Be₃Zn₂SeTe₄ (R3m, #160), -0.75% axial strain in the [112̄0] direction by GGA-PBEsol (remark: doubtful) => mean electronic relative permittivity 7.846, long-wavelength refractive index (mean over directions) 2.801
Rb2NaRhH6 (P-3m1) by GGA-PBEsol => mean electronic relative permittivity 2.932, long-wavelength refractive index (mean over directions) 1.712, birefringence (extraordinary less ordinary index) -0.044
B₂NP (Pmc2₁, #26) by GGA-PBEsol (remark: doubtful) => mean electronic relative permittivity 9.563, long-wavelength refractive index (mean over directions) 3.092
Cs3AgBr4 (Pm-3m) by GGA-PBEsol => mean electronic relative permittivity 3.400, long-wavelength refractive index (mean over directions) 1.844, birefringence (extraordinary less ordinary index) 0.000
Bi₃SbO₂Se₄ (Cm, #8) by GGA-PBEsol (remark: doubtful) => mean electronic relative permittivity 15.22, long-wavelength refractive index (mean over directions) 3.901
Cs₃RbAu₂P₂ (Pm, #6) by GGA-PBEsol (remark: doubtful) => mean electronic relative permittivity 7.378, long-wavelength refractive index (mean over directions) 2.716
NaAlPH (P6₃mc, #186), under 7.5 GPa pressure by r2SCAN+D3(BJ) => mean electronic relative permittivity 5.548, long-wavelength refractive index (mean over directions) 2.356, birefringence (extraordinary less ordinary index) -0.336
15R-SiC (R3m, #160), under 20 GPa pressure by r2SCAN+D3(BJ)-ATM => mean electronic relative permittivity 6.446, long-wavelength refractive index (mean over directions) 2.539, birefringence (extraordinary less ordinary index) 0.045 [observed: SiC (15-layer polytype, R3m): size of the birefringence = 0.0474 (doped, at 584 nm, interference fringes in a prism); SiC (15R, R3m) at ambient pressure: electronic permittivity = 6.52 (in the basal plane, 300 K), refractive index = 2.65 (in the basal plane)]
Si₂S₃O (C2, #5) by r2SCAN+D3(BJ)-ATM => mean electronic relative permittivity 4.176, long-wavelength refractive index (mean over directions) 2.043
MgCu2SiS2TeSe (P1) by GGA-PBEsol (remark: doubtful) => mean electronic relative permittivity 8.435, long-wavelength refractive index (mean over directions) 2.904
AsTeCl (P6₃mc, #186) by GAM (remark: doubtful) => mean electronic relative permittivity 10.98, long-wavelength refractive index (mean over directions) 3.314
LaYV2O8 (I-4m2) by GGA-PBEsol => mean electronic relative permittivity 4.294, long-wavelength refractive index (mean over directions) 2.072, birefringence (extraordinary less ordinary index) 0.217
Na₂InSbBr₆ (R3, #146) by GGA-PBEsol => mean electronic relative permittivity 4.957, long-wavelength refractive index (mean over directions) 2.226
Mg₄BiSbAs₂O₁₂ (Amm2, #38) by GGA-PBEsol => mean electronic relative permittivity 3.664, long-wavelength refractive index (mean over directions) 1.914
Ba4Ag2AsP (P2/m) by GGA-PBEsol (remark: doubtful) => mean electronic relative permittivity 11.43, mean lattice thermal conductivity at 300 K 0.825 W/(m K), mean lattice thermal conductivity at 300 K with a single isotope of each element 0.826 W/(m K), long-wavelength refractive index (mean over directions) 3.381
Zn₄SSe₃ (P3m1, #156) by HLE16 => mean electronic relative permittivity 4.894, long-wavelength refractive index (mean over directions) 2.212
MgSnO₃ (P2₁/m, #11) by GGA-PBEsol => mean electronic relative permittivity 3.543, long-wavelength refractive index (mean over directions) 1.882
RbPbSbCl₆ (P312, #149) by GGA-PBEsol => mean electronic relative permittivity 3.276, long-wavelength refractive index (mean over directions) 1.810, birefringence (extraordinary less ordinary index) -0.207
Sr₄AsSbBr₂ (P2/m, #10) by GGA-PBEsol (remark: doubtful) => mean electronic relative permittivity 6.508, long-wavelength refractive index (mean over directions) 2.551
K2OsO2BrCl3 (Fmm2) by DFT-LDA => mean electronic relative permittivity 3.620, long-wavelength refractive index (mean over directions) 1.903
Tl₂PtBr₅Cl (I4mm, #107) by r²SCAN => mean electronic relative permittivity 4.762, long-wavelength refractive index (mean over directions) 2.182
Cs₂LiAg₃F₆ (C2, #5), lattice fixed to that of Cs₂Na₃LiF₆ by GGA-PBEsol (remark: doubtful) => mean electronic relative permittivity 3.231, long-wavelength refractive index (mean over directions) 1.798
Y₂SiC₂N₆ (C2/m, #12) by SG4 => mean electronic relative permittivity 5.024, long-wavelength refractive index (mean over directions) 2.241
Ba₂Sb₂O₇ (Imma, #74) by r²SCAN => mean electronic relative permittivity 3.983, long-wavelength refractive index (mean over directions) 1.996